At the PBE+D3(BJ) level, molybdenum-site bismuth (BiMo) (site 3 of 4) in ordered MoS1.25Se0.25Te0.5 [P3m1, no. 156] (25% Bi) shows a lattice parameter along the a axis of 3.366 Å, a cell length c of 25.27 Å, an average of the 6 shortest interatomic distances from the doping site of 2.709 Å and an atomic volume change ΔΩ/Ω0 of 8.318 %.

According to PET-MAD-S 1.6 (machine-learned potential), the (10-10) surface of LiMg2 [R32] (7.9 Å film) has a γ_surf of 0.7 J m⁻².

According to DFT-PBE, a (110) slab of MoB [I4_1/amd, no. 141] (6.6 Å film) has a vacuum work function of 4.6 eV.

As measured, Cs2AgSbCl6 (Fm-3m) has a volume of 30.32 Å³/atom (213 K, diffraction). According to DFT-PBEsol, Cs2AgSbCl6 double perovskite [Fm-3m, no. 225] has an average volume per atom of 29 Å³ per atom.